Simulation summary

## rhombohedral alite (Ca3O5Si), ε_biax = -1.2% in the (10-10) plane
PET-OMAD-S+D3(BJ) (machine-learned potential) results
elastic strain energy: 2.211 meV per atom
average in-plane stress (tensile positive): -2.316 GPa

## MgNTi3 [Pm-3m]
mBEEF results
formation energy per atom: -0.7 eV per atom

## AgAl4Cu [P4/mcc]
DFT-PBEsol results
electron-phonon resistivity at 300 K: 8 uOhm cm

## NbO [Pm-3m], +0.5% uniaxial deformation along [111]
WC results
volume per atom: 12 A^3/atom
measured: unstrained NbO (Pm-3m): volume 12.44 Å³/atom (diffraction)

## KLi2RbTe4Zr [P2]
DFT (r2SCAN) results
average bond length from Rb to its 18 closest atoms: 4.246 angstrom
average bond length from K to its 18 closest atoms: 4.231 angstrom

## HfZr2SnC4 [P3m1]
PET-OMAD-S (machine-learned potential) results
formation energy per atom: 0.0 eV per atom

## Na2O [P42/mnm]
N12 results
formation energy per atom: -1.1 eV per atom
measured: Na2O (α, cubic): formation enthalpy -418 kJ/mol (298 K)

## Ba4OTe3 [Pm-3m]
DFT (r2SCAN) results
volume per atom: 40 A^3/atom

## CsSiTe3 [P-1]
r2SCAN+D3(BJ) results
direction-averaged hole mass mh (harmonic mean): 1.004 m0

## Si3GeS6Se2 [P1]
r2SCAN+D3(BJ) results
formation energy per atom: -0.7 eV per atom

## ordered Sn0.25Si0.75 [Imm2], +0.8% uniaxial deformation along [001]
hybrid DFT (HSE06) results
longest center-to-vertex distance in the Si coordination polyhedron: 2.569 angstrom
average transverse strain: -0.156 %

## ordered Mg0.75Cd0.25O [Cmmm]
DFT-PBEsol results
Voigt–Reuss–Hill shear modulus: 91.13 GPa
polycrystalline Young's modulus (Hill): 227.9 GPa
VRH Poisson's ratio: 0.251
isotropic aggregate VP: 7.404 km/s
polycrystalline transverse sound velocity: 4.272 km/s
ΘD (elastic): 647.7 K